First-principles data

At the DFT-PBE level, rhombohedral Hf$_{5}$Os$_{2}$Ir$_{4}$Sn$_{3}$ (R3m) shows a mean atomic volume of 19.1 Å³ per atom. At the HSE06+D3 level, rhombohedral PdPtI$_{4}$ (R$\bar{3}$) shows a calculated E$_{g}$ of 1.37 eV. At the DFT-r2SCAN level, orthorhombic Li$_{4}$Ti$_{3}$O$_{8}$ (F222) shows a calculated minimum direct energy gap of 2.53 eV. According to an independent-particle absorption spectrum (r²SCAN, shifted to HSE06's gap), orthorhombic CsMgIrF$_{6}$ (Imma) (gap: HSE06, wavelength: 589, thickness: 500) has an Abbe number V$_{d}$ of 42.7. At the r²SCAN+rVV10 level, cubic CaPbF$_{6}$ (Fm$\bar{3}$m) shows a calculated E$_{g}$ of 4.55 eV. According to r²SCAN+rVV10, CH4O2Se (P-1) has a formation energy from the elements of -0.47 eV/atom. According to r²SCAN+rVV10, orthorhombic HgPd(CN)$_{2}$ (Imm2) has a formation energy from the elements of 0.48 eV/atom. According to HSE06, of the electrons alone, at long wavelengths, Na2C2O4 (P-1) has a n of 1.472 and a birefringence of 0.197. In experiments on Na2C2O4 (P21/c), the refractive index is 1.415 (at 589 nm, least principal value). According to DFT-r2SCAN, TmNiBi (F-43m) has a mean atomic volume of 21.5 Å³ per atom. At the DFT-PBEsol level, Ni2Ag15O3 (P-3m1) shows a calculated E$_{g}$ of 0.00 eV. According to rev-vdW-DF2, Rb2O (R-3m) has a formation energy from the elements of -1.04 eV/atom. Experiment gives Rb2O (Fm-3m) a formation enthalpy of -330.1 kJ/mol (constant-enthalpy free-energy fit from 298 K). According to DFT-r2SCAN, rhombohedral CsTmO$_{2}$ (R$\bar{3}$m) has a formation energy from the elements of -2.94 eV/atom. According to DFT-r2SCAN, tetragonal MgNiRh$_{2}$B (P4/mmm) has a mean atomic volume of 12.7 Å³ per atom. According to DFT-r2SCAN, tetragonal CrSnOsO$_{6}$ (P4$_{2}$nm) has a mean atomic volume of 10.9 Å³ per atom. At the r²SCAN+U level, Ag3Fe2O5 (C2/m) shows a theoretical density of 6.57 g/cc, a signed distance to the hull of all other phases (positive above) of 30 meV per atom and a DOS at the Fermi level of 0.22 per eV per atom. At the DFT-r2SCAN level, Sr2EuSnS4 (Cmmm) shows a formation energy from the elements of -1.92 eV/atom.